GGA-PBEsol predicts that TaWPd6 (space group Cmmm) has a density of states within about 0.4 eV of the Fermi level of 0.498 states/eV per atom, a shear modulus (Hill average) of 105.8 GPa, a Young's modulus (Hill average) of 278.3 GPa, a highest zone-centre vibration of the computed cell of 240.8 cm⁻¹, an energy of mixing from TaPd3 and WPd3 in the I4/mmm structure of -5.728 meV/atom and a Poisson's ratio (Hill average) of 0.315.

r²SCAN gives PdTiBa2O6 (space group Fm-3m) a volume of 12.8 Å³/atom.

rVV10 predicts that Hg2SbI2 (space group P-1) has a calculated smallest direct gap of 1.382 eV.

r²SCAN gives Ga3BN2P2 (space group P-4m2) a density of 4.785 g/cm³, a mean distance to the nearest neighbour of 1.994 Å, a lattice constant a of 3.358 Å, a lattice constant c of 9.536 Å and a mean distance from the Ga site to its first shell of neighbours of 1.990 Å.

r²SCAN gives Al8Zr3La (space group P3m1) a volume of 18.9 Å³/atom.

Experimentally, unstrained SnSe2 (P-3m1) has a band gap of 1.2 eV (300 K, optical absorption). HSE12 predicts that 1T-SnSe2 (uniaxial strain ε = +0.75% along [1-100]) has a calculated band gap of 1.49 eV.

mBJ gives InCdCuS3 (space group Cm) (remark: doubtful) a hole mass (harmonic mean over directions) of 0.726 m_e.

r²SCAN gives Al3GaP2As2 (space group Pmm2) a calculated smallest direct gap of 1.780 eV.

r2SCANh gives Zn3Hg2S2Te3 (space group R3m) a calculated band gap of 0.21 eV.

HSE06 gives AlIn4CuS8 (space group P-42m) (at the lattice parameters of CuIn4AlSe8) (remark: without LO-TO splitting) a top optical phonon of 416 cm-1.

MACE-MPA-0 (machine-learned potential) gives Zr4Ti3HfN2 (space group Fmmm) (remark: without LO-TO splitting) a top optical phonon of 541 cm-1.

Experimentally, unstrained In0.75Ga0.25As (alloy, F-43m) has a band gap of 0.57 eV (12 K, band-to-band photoluminescence peak). r²SCAN gives GaIn3As4 (space group P-4m2) (biaxial ε_∥ = +1.5%, (110) plane) a calculated band gap of 0.00 eV.

GGA-PBEsol gives AgHI2 (space group I4/mcm) (remark: doubtful) a mean electronic relative permittivity of 7.574 and a long-wavelength refractive index (mean over directions) of 2.752.

AM05 predicts that BaCa3Se4 (space group P4/mmm) (at 2 GPa) has a volume of 27.6 Å³/atom.

PET-OMat-S (machine-learned potential) gives MnV2 (space group I4/mmm) (biaxial ε_∥ = -0.5%, (110) plane) a lowest optical phonon at the zone centre (negative if imaginary) of 224.1 cm⁻¹.

LDA gives Ni5CoPtMn (space group P4/mmm) a net moment of 0.95 μB/atom.